DFT results

Compound, Symmetry, System, experiment, Method, Remark, Result
hexagonal C2 Ga1 Sn1 Zr4, No. 187, -, -, DFT-r2SCAN, -, average volume per atom 17.5 Å3/atom
Ti2TaMoCo12, Fmm2, -, -, DFT-PBEsol, -, lattice constant a 8.068 Å; lattice parameter b 10.06 Å; length of lattice vector c 8.899 Å; calculated density 9.926 g/cm3; average nearest-neighbor distance 2.455 Å; shortest Ti–neighbor distance in the first coordination shell 2.508 Å
tetragonal copper(I) vanadate, No. 121, -, "optical gap = 1.17 eV (roughly, at an unstated temperature, by diffuse reflectance, on a powder)", DFT-HSE06, -, calculated bandgap energy 1.80 eV
trigonal Ba1 Fe1 O6 Pt1, No. 163, -, -, DFT-PBEsol, -, density of states N(E) averaged over approximately E_F ± 0.4 eV 0.502 states/eV per atom; spin polarisation of the electronic states near the Fermi level 23.15 %; largest on-site spin moment 1.900 μB
orthorhombic Al5 N3 O3, No. 25, -, -, LAK, doubtful: it includes the strain energy of another functional's geometry, ΔH_f -2.30 eV per atom
cubic Au1 O3 Sm1, No. 221, -, -, PET-OMat-S (machine-learned potential), -, lowest optical phonon frequency at Γ (imaginary shown as negative) -193.3 1/cm
tetragonal Ag1 In4 Ni1, No. 123, +1.5% biaxial strain parallel to (001), -, DFT (LDA), -, density of states N(E) averaged over approximately E_F ± 0.2 eV 0.417 states/eV per atom
β-arsenic telluride, -, "biaxially strained by +2.25% in the (0001) plane, cell otherwise fixed", "unstrained As2Te3 (monoclinic, C2/m): band gap = 1.0 eV (0 K)", DFT (LDA), doubtful: the gap is so narrow that the bands may be crossed or inverted, calculated minimum direct band gap 0.094 eV
tetragonal Dy2 O2 Sb1, No. 139, -, -, DFT-PBEsol, -, calculated density 8.378 g/cm3; average nearest-neighbor distance 2.456 Å; lattice constant a 3.811 Å; length of lattice vector c 13.07 Å; average of the 4 shortest interatomic distances from the Dy site 2.207 Å
orthorhombic Al5 As8 Ga3, No. 25, -, -, DFT-PBEsol, -, directionally averaged hole effective mass (harmonic mean) 0.172 m0
triclinic C11H15CuCl2N2O2, No. 1, -, -, r2SCAN+D3(BJ), -, directionally averaged hole effective mass (harmonic mean) 3.453 m0
cubic Al1 Fe2 Hf1, No. 225, uniaxial strain ε = -2% along [110], -, DFT-PBEsol, -, density of states N(E) averaged over approximately E_F ± 0.2 eV 1.015 states/eV per atom; average v_F 2.101 10⁵ m/s; spin polarisation of the electronic states near the Fermi level -69.47 %; largest on-site spin moment 0.501 μB; elastic strain energy 4.377 meV/atom; axial stress under uniaxial loading (tensile positive) -5.373 GPa
orthorhombic Ag2 Ge1 O4 Pb1, No. 23, -, -, SevenNet-0 (machine-learned potential), -, average volume per atom 15.4 Å3/atom
orthorhombic F1 Mn1 N1, No. 31, under an applied pressure of 8 GPa, -, PBEsol+U, -, magnetic moment 0.00 Bohr magnetons per atom
monoclinic Ba1 Mg2 O7 Si2, No. 15, -, -, DFT-PBEsol, without LO-TO splitting, top zone-centre optical mode 1013 1/cm
trigonal Cs1 F6 Ge1 Na1, No. 149, -, -, PET-MAD-S 1.6 (machine-learned potential), -, average volume per atom 18.8 Å3/atom
TiRu3Al5, Imm2, at 2.5 GPa, -, DFT (LDA), -, calculated bandgap energy 0.00 eV
GdScSi, I4/mmm, +3% biaxial strain in the (001) plane, -, DFT-PBEsol, -, calculated bandgap energy 0.00 eV
orthorhombic Al1 In4 Mg2 Sn4 Zn1, No. 23, -1.5% biaxial strain parallel to (010), -, DFT-HSE06, -, calculated bandgap energy 0.00 eV
delafossite PdCoO2, No. 166, uniaxial strain ε = +1% along [0001], "unstrained PdCoO2 (R-3m): band gap = 0 eV (a metal, no gap)", DFT-PBEsol, -, calculated bandgap energy 0.00 eV
C7H16F3NO3S, P-1, at 1 GPa, -, r2SCAN+D3(BJ), -, effective mass of electrons 1.09 m0
triclinic C8H5ClN4, No. 2, +1% biaxial strain parallel to (001), -, rVV10, -, calculated minimum direct band gap 2.606 eV
cubic K2 O6 Ru1 Sc1, No. 225, -, -, MACE-MPA-0 (machine-learned potential), -, lowest optical phonon frequency at Γ (imaginary shown as negative) 139.2 1/cm
monoclinic Cl2 Co1 F2 Na2, No. 12, uudd state, -, DFT-HSE06, -, magnetic moment 0.00 Bohr magnetons per atom
orthorhombic N3 W1 Y1, No. 26, -, -, SG4, -, strong-absorption onset (α = 10 μm⁻¹) 2.440 eV; reflectance R at λ = 589 nm 34.39 %; refractive index n (λ = 589 nm) 3.833; extinction coefficient k at 589 nm 0.106; refractive index n (λ = 193 nm) 2.282; extinction coefficient k at 193 nm 1.886
fcc neptunium dihydride, -, -, -, r2SCAN+SOC, not the ground state, magnetic moment 1.13 Bohr magnetons per atom
cubic Sn1 Ti3, No. 221, -, -, HSE12s, "doubtful: the average over energy may be far from the value at the Fermi level itself, and can even change the other way", density of states N(E) averaged over approximately E_F ± 0.2 eV 0.896 states/eV per atom
C16H24Cl2N2O4, P-1, +2% biaxial strain in the (001) plane, "unstrained C16H24Cl2N2O4 (P-1): volume = 8.71 Å³/atom (100 K, diffraction)", HSE06+D3, -, average volume per atom 8.9 Å3/atom
hexagonal Al1 C2 Nb2 Ti1, No. 194, -, -, DFT (LDA), -, average volume per atom 12.6 Å3/atom
CoGa2O6, Pnnm, spins ferromagnetic, -, DFT-PBEsol, -, average volume per atom 10.1 Å3/atom
cubic Be5 Fe1, No. 216, uniaxial strain ε = -1.5% along [001], -, DFT-r2SCAN, -, magnetic moment 0.31 Bohr magnetons per atom
monoclinic Au6 Co1 Mn1 Ni1, No. 8, -, -, SevenNet-0 (machine-learned potential), -, Hill shear modulus 21.94 GPa; isotropic Young's modulus in the Voigt–Reuss–Hill (VRH) scheme 62.23 GPa; Poisson's ratio (Hill) 0.418; v_L (polycrystal) 3.202 km s⁻¹; S-wave velocity of the polycrystalline material 1.199 km s⁻¹; Debye characteristic temperature from elastic data 159.5 K